Ba2AlNbO6 (Fm-3m, No. 225), +2.4% strain applied along the [111] axis / rMS-RPBEl / theoretical E_g (direct) 3.151 eV
RbK2LaCl6 (R3), +4.5% uniaxial strain along [0001] / hybrid DFT (HSE06) / theoretical E_g (direct) 6.675 eV
H2AlBr5 (P1, No. 1) / HSEsol / theoretical E_g (direct) 5.532 eV
RhAsS (P2_13, No. 198) / DD-r2SCANH / theoretical E_g (direct) 2.139 eV
MgZn4O5 (I4/mmm), +1.5% biaxial strain in the (100) plane, other dimensions held / rMS-RPBEl / theoretical E_g (direct) 2.384 eV [observed: Zn0.8Mg0.2O (alloy, Fm-3m): smallest direct gap 4.73 eV (film, abstract says band gap)]
Pb4AsI5 (C2/m, No. 12) / hybrid DFT (HSE06) / theoretical E_g (direct) 1.274 eV
CdCN2 (I-42d, No. 122) / DD-RSH-CAM / theoretical E_g (direct) 5.533 eV
ScSbO4 (C2/m, No. 12) / DFT (r2SCAN) / theoretical E_g (direct) 4.073 eV